First-principles data

Formula  Symmetry  System  experiment  Theory  Result
Rb2Hf2O5  P4/mmm  -  -  DFT-HSE06  calculated minimum direct energy gap 3.345 eV
HfZr3Cu2  P2/m  +3% shear strain between [001] and [010]  -  DFT-PBEsol  N(E) within ~0.4 eV of EF 0.695 states/eV per atom
SrTiO3  R3m  +1.5% biaxial strain in the (11-20) plane  -  DFT (LDA)  half-trace of the in-plane stress tensor (compression negative) 4.856 GPa
delafossite CuInO2  R-3m  -  volume = 13.60 Å³/atom (diffraction)  SevenNet-0 (machine-learned potential)  mean atomic volume 14.2 Å3/atom
SnWO5  Pmn21  -3.6% uniaxial strain along [001]  -  DFT-PBEsol  conduction-band effective mass 0.72 m_0
ReCoGe2  P21  -  -  PET-OMat-S (machine-learned potential)  Hill shear modulus 72.69 GPa; isotropic Young's modulus in the Voigt–Reuss–Hill (VRH) scheme 190.8 GPa
Li3Al2Bi2  C2/m  -  -  DFT-PBEsol  shortest Bi nearest-neighbour distance 2.777 Å; longest Bi–X distance (X = first-shell neighbor) 2.981 Å
WFe  Cmmm  -3.6% biaxial strain in the (001) plane, other dimensions held  -  DFT-PBEsol  N(E) within ~0.4 eV of EF 0.808 states/eV per atom; maximum atom-resolved spin moment 1.756 Bohr magnetons; strain energy 81.60 meV atom⁻¹; half-trace of the in-plane stress tensor (compression negative) -29.59 GPa